PBEsol run on Ta6Sn2As in P-62m, No. 189 finished: calculated band gap = 0.00 eV
HSE06 run on RbCrSe2 in R-3m, No. 166, moments alternating up-down-up-down finished: calculated band gap = 1.88 eV
HSE06 run on Ga4NAs2Sb in R3m, No. 160, keeping the In4NAs2Sb lattice finished: calculated band gap = 0.00 eV
PBE0 run on ScInGaAlAs4 in Pm, No. 6, external pressure of 0.5 GPa finished: calculated band gap = 2.07 eV
SCAN0 run on ramsdellite-type titanium dioxide finished: calculated band gap = 5.20 eV; vs measured: TiO2 (anatase, I41/amd): band gap 3.26 eV
r²SCAN run on TiCu2Ga5 in I4/mmm, No. 139 finished: calculated band gap = 0.00 eV
HSE06 run on SrSnO3 (strontium stannate) in Imma, No. 74 finished: calculated band gap = 3.49 eV; vs measured: SrSnO3 (Pnma): band gap 3.88 eV (powder, optical absorption edge)
LDA run on C7H6ClNO4S in P-1 finished: calculated band gap = 2.49 eV
PBEsol run on YMn2O6 in P-31m finished: calculated band gap = 0.00 eV
HSE06 run on A15 Nb3Si in Pm-3n, No. 223, -2.25% biaxial strain in (001), no Poisson relaxation finished: calculated band gap = 0.00 eV; vs measured: unstrained Nb3Si (A15, Pm-3n): band gap 0 eV (a metal, no gap)
r²SCAN run on HfCoSi in Pnma, No. 62, +2.4% biaxial strain in (001), no Poisson relaxation finished: calculated band gap = 0.00 eV
LAK run on AgSnBi2Te4 in P2/m finished: calculated band gap = 0.00 eV